DFT results

When rhombohedral Ac1 Cs2 S4 Y1 (space group R-3m) is calculated with hybrid DFT (HSE06), the calculated minimum direct energy gap is 3.56 eV.
We ran hybrid DFT (HSE06) on trigonal As2 Be2 Ca1 (space group P-3m1) and found that its calculated minimum direct energy gap is 2.10 eV.
We ran hybrid DFT (HSE06) on orthorhombic Bi2 O6 W1 (space group Aea2) and found that its calculated minimum direct energy gap is 3.31 eV.
We ran hybrid DFT (HSE06) on monoclinic Ba2 O6 Ta1 Tl1 (space group C2/m) and found that its calculated minimum direct energy gap is 3.99 eV.
We ran DFT (r2SCAN) on Rb2CaH4 (space group I4/mmm) and found that its calculated minimum direct energy gap is 3.79 eV.
We ran hybrid DFT (HSE06) on triclinic F23 Hg6 Na3 Sn4 (space group P1) and found that its calculated minimum direct energy gap is 3.27 eV.
When In3AsSe2S (space group R3m) is calculated with HSE06+D3, the calculated minimum direct energy gap is 1.09 eV, the ρ_calc is 5.63 g cm⁻³ and the E_hull (compound itself excluded from the hull) is 25 meV atom⁻¹.
We ran DFT (r2SCAN) on monoclinic B3 Be1 K1 N4 (space group C2) and found that its calculated minimum direct energy gap is 2.97 eV.
When orthorhombic O6 Pb1 Sr1 Ti2 (space group Pmc2₁) is calculated with hybrid DFT (HSE06), the calculated minimum direct energy gap is 3.81 eV.
We ran hybrid DFT (HSE06) on PbSb2O6-type SrSb₂O₆ (space group P-31m) and found that its calculated minimum direct energy gap is 5.11 eV.
When chalcopyrite-type AgFeS₂ is calculated with hybrid DFT (HSE06), the calculated minimum direct energy gap is 2.10 eV.
We ran hybrid DFT (HSE06) on orthorhombic As1 O4 Sb1 (space group Pnma) and found that its calculated minimum direct energy gap is 4.76 eV and its ρ_calc is 3.94 g cm⁻³.
We ran hybrid DFT (HSE06) on orthorhombic Ga11 P9 S1 Se2 (space group I2₁2₁2₁) and found that its calculated minimum direct energy gap is 2.37 eV, its ρ_calc is 4.19 g cm⁻³ and its E_hull (compound itself excluded from the hull) is 5 meV atom⁻¹.
We ran r2SCAN+rVV10 on Ba4PtSe3 (space group Pm-3m) and found that its calculated minimum direct energy gap is 2.45 eV.
When monoclinic Br2 Cs1 H1 (space group C2/m) is calculated with DFT (r2SCAN), the calculated minimum direct energy gap is 5.13 eV.
We ran hybrid DFT (HSE06) on monoclinic As2 Ba1 In1 Li1 (space group P2/m) and found that its calculated minimum direct energy gap is 0.75 eV and its ρ_calc is 5.08 g cm⁻³.
When hexagonal Li1 Rb1 Te1 (space group P6₃/mmc) is calculated with hybrid DFT (HSE06), the calculated minimum direct energy gap is 2.88 eV, the ρ_calc is 3.56 g cm⁻³ and the E_hull (compound itself excluded from the hull) is 40 meV atom⁻¹.
We ran r2SCAN+rVV10 on Na2BaSbH (space group P4/mbm) and found that its calculated minimum direct energy gap is 0.22 eV.
We ran hybrid DFT (HSE06) on Li2Al2SiS6 (space group Cc) and found that its calculated minimum direct energy gap is 4.50 eV.
When ZrICl (space group C2/m) is calculated with DFT (r2SCAN), the calculated minimum direct energy gap is 0.69 eV.
When tetragonal Ag2 In1 Ta1 Te4 (space group I-42m) is calculated with hybrid DFT (HSE06), the calculated minimum direct energy gap is 0.44 eV.
We ran hybrid DFT (HSE06) on trigonal I2 Sn1 (space group P-3m1) and found that its calculated minimum direct energy gap is 2.33 eV. In experiments on I2 Sn1 (layered 2H-PbI2 type (1T) monolayer, P-3m1), the band gap is 2.94 eV (monolayer, film, scanning tunnelling spectroscopy).
When orthorhombic Mg1 O3 Th1 (space group Pnma) is calculated with hybrid DFT (HSE06), the calculated minimum direct energy gap is 6.60 eV.
When trigonal Fe2 Ga2 S5 (space group P-3m1) is calculated with hybrid DFT (HSE06), the calculated minimum direct energy gap is 2.11 eV.